Experimentally, AlN (P63mc) has a volume of 10.43 Å³/atom (diffraction). Calculations on AlN in Fm-3m with r2SCAN+rVV10 yield a volume of 8.2 Å^3/atom. Calculations on ordered Mg0.5Cd0.25Zn0.25O in R3m with DFT (PBE) yield a compression modulus of 147 GPa. Calculations on a (100)-oriented surface of lanthanum rhodium silicide (LaRhSi3) in I4mm (film 10.6 angstroms in thickness) with r2SCAN meta-GGA yield an E_vac − EF of 3.85 eV. Calculations on a (11-20)-oriented surface of ordered MgS0.5Se0.5 in R3m (film 14.2 angstroms in thickness) with HSE06@PBE yield a computed minimum vertical band gap of 3.919 eV.